| compound | space group | case | measured | functional | remark | result |
|---|---|---|---|---|---|---|
| Sn2GeSi | C2 | - | - | DFT-PBE | - | lattice constant a 6.141 Å; lattice constant b 6.136 Å; lattice constant c 6.148 Å; density 4.847 g/cm³; mean distance to the nearest neighbour 2.651 Å; mean distance from Si to its 4 nearest neighbours 2.642 Å |
| AlInP2 | P-4m2 | substitutional Mg on the Al site, 1 in 8 | - | MACE-MPA-0 (machine-learned potential) | - | substitution energy 0.26 eV |
| Al2GaRu2Pt | Cmmm | (1 0 0) surface, 6.4 Å film | - | r²SCAN+rVV10+SOC | doubtful: it includes the strain energy of another functional's geometry | surface energy 2.47 J/m² |
| SnZrBa2O6 | P4/mmm | - | - | MACE-MPA-0+D3(BJ) (machine-learned potential) | - | volume 14.8 Å³ per atom |
| MnBi (manganese bismuthide) | P6_3/mmc | - | saturation moment per atom = 1.92 μB (NiAs type, low-temperature phase) | DFT-r2SCAN | - | net moment 1.83 μB per atom |
| Ga2AlAs3 | Imm2 | Fe substituting for Ga, 1 in 10 | - | DFT-PBEsol | - | lattice constant a 4.018 Å; lattice constant b 12.05 Å; lattice constant c 5.673 Å; mean distance from the doped site to its 4 nearest neighbours 2.389 Å; change in volume per atom -0.525 % |
| NiSe (nickel(II) selenide) | P4/nmm | 2D form, 4 layers | - | optB86b-vdW | - | work function 5.04 eV |
| gamma-brass Cd8Au5 | - | neutral vacancy on the Cd sublattice (11-fold site), 26-atom cell, Au-rich | - | r²SCAN+D3(BJ) | doubtful: it includes the strain energy of another functional's geometry | defect formation energy 0.42 eV |
| ZrHf5 | P-6m2 | substitutional W on the Hf site (site 2 of 3), 1 in 20 | - | PET-MAD-S 1.6 (machine-learned potential) | - | substitution energy 1.37 eV |
| matlockite (PbFCl) | P4/nmm | neutral vacancy on the F sublattice, 24-atom cell, from the pure elements | - | SevenNet-0 (machine-learned potential) | - | defect formation energy 3.80 eV |
| In4As2NSb | Pm | - | - | DFT (LDA) | - | volume 25.4 Å³ per atom |
| alpha-germanium monoselenide | - | 2D form, 3 layers | - | rev-vdW-DF2 | - | mean distance to the nearest neighbour 2.566 Å; height between the outermost atoms 13.68 Å; mean spacing of the layers 5.543 Å |
| ScAlO3 | R3c | - | ScAlO3 (Pnma): volume = 9.30 Å³/atom (diffraction) | DFT-PBE | - | volume 10.0 Å³ per atom |
| BaSrHf2O6 | Cmmm | neutral O interstitial, 30-atom cell, from the pure elements | - | DFT-PBE | - | defect formation energy 2.77 eV |
| stishovite (silicon dioxide) | - | (1 0 0) surface, 12.7 Å film | - | DFT-PBE | - | mean distance to the nearest neighbour 1.755 Å; distance between the film's outermost nuclei 12.39 Å; shortest distance between two atoms 1.700 Å |
| ZrGeO4 | I41/a | (001) surface, 10.5 Å film | - | DFT-PBE | - | electron affinity 3.63 eV |
| Mo2NbTaAs8 | Cm | - | - | DFT (LDA) | - | volume 17.1 Å³ per atom |
| TiSiC2 | R3m | substitutional In on the Si site, 1 in 7 | - | DFT-PBEsol | - | lattice constant a 3.213 Å; lattice constant c 16.04 Å; mean distance from the doped site to its 4 nearest neighbours 2.219 Å; change in volume per atom 3.170 % |
| D023 hafnium trialuminide | - | - | a = 3.89 Å (TiAl3 type (DO22), high-temperature form) | DFT-r2SCAN | - | lattice constant a 3.976 Å; lattice constant c 17.06 Å |
| CaBa2F6 | P-3m1 | - | - | PET-MAD-S 1.6 (machine-learned potential) | - | elastic constant C44 29.57 GPa |
| BiZn | Pbca | - | BiZn (P63mc): volume = 33.44 Å³/atom (diffraction) | PET-OMAD-S (machine-learned potential) | - | volume 26.2 Å³ per atom |
| NiPtSi2 | Pmn2_1 | (1 0 0) surface, 7.0 Å film | - | rVV10 | doubtful: it includes the strain energy of another functional's geometry | surface energy 1.71 J/m² |
| ZnCdO2 | R3m | (11-20) surface, 3.4 Å film | - | PBEsol+D3 | - | electron affinity 3.65 eV |
| Zn3V | Pm-3m | neutral vacancy on the vanadium sublattice, 32-atom cell, V-rich | - | WC | doubtful: it includes the strain energy of another functional's geometry | defect formation energy 2.36 eV |